Simulation summary

- InMnGaBr6 in P312: B3LYP computed bandgap 2.22 eV
- Ti4Rh4AsP3 in P-43m: DD-PBE0 computed bandgap 1.17 eV
- C20H17ClN2O4 in P1, pressure: 4.5 GPa: rVV10 computed bandgap 2.89 eV
- tetragonal Mo2B in I4/mcm, +1% axial strain in the [001] direction: rSCAN computed bandgap 0.00 eV [expt.: unstrained Mo2B (I4/mcm): band gap 0 eV (a metal, no gap)]